First-principles data

compound, symmetry, method, V/N [Å³ per atom], measured
monoclinic IrMoNi2Si4, Pm, DFT-PBEsol, 13.0, -
tetragonal AsIn2P, P-4m2, DFT-PBE, 28.2, -
orthorhombic F6SrV, Cmme, PBE+U, 13.0, -
L12 Ir3Nb, -, DFT-PBE, 15.1, volume 14.75 Å³/atom (diffraction)